Simulation summary

CdZn$_{3}$Se$_{4}$ in P-43m; HSE06; theoretical VBM–CBM gap: 2.2 eV; vs measured: CdZn3Se4 (alloy, F-43m): band gap = 2.46 eV (film, 15 K, photoluminescence)
Sc$_{2}$WN$_{4}$ in Pnma; HSEsol; theoretical smallest direct gap: 3.13 eV; bandgap calculated with spin–orbit coupling (SOC): 3.09 eV; crystal density: 6.15 g/cm^3; formation energy with respect to competing phases: 60 meV atom⁻¹
Mg$_{5}$Rh$_{4}$Hg$_{2}$ (001) surface in P4/mmm, another cut; r2SCAN; work function φ: 4.4 eV
Ag$_{2}$CdSnSe$_{3}$S in Cm; r2SCAN+rVV10; atomic volume: 27 A^3/atom
lithium bismuthate (LiBiO$_{3}$) in Pnna; r2SCAN+rVV10; atomic volume: 12 A^3/atom
Sr$_{3}$Cu$_{2}$Mo$_{4}$O$_{16}$ in P-1; r2SCAN+U; magnetic moment: 0.0 μB per atom
MoSn$_{16}$Ge$_{8}$Si$_{7}$ in P-4; HSE06; theoretical VBM–CBM gap: 0.7 eV
θ-aluminium oxide in C2/m; r2SCAN; theoretical VBM–CBM gap: 5.5 eV; vs measured: band gap = 7.4 eV (θ)
Al$_{3}$HS$_{4}$ in C2; r2SCAN; bulk modulus B: 33 GPa
BaBi$_{2}$O$_{6}$ in P-31m; vdW-DF-cx; theoretical VBM–CBM gap: 1.4 eV; vs measured: optical gap = 1.93 eV (diffuse reflectance)
Sr2C3 in C2/m; HSE06; theoretical smallest direct gap: 1.21 eV; bandgap calculated with spin–orbit coupling (SOC): 1.21 eV
ScGaTe3 in Pnma; r2SCAN; atomic volume: 33 A^3/atom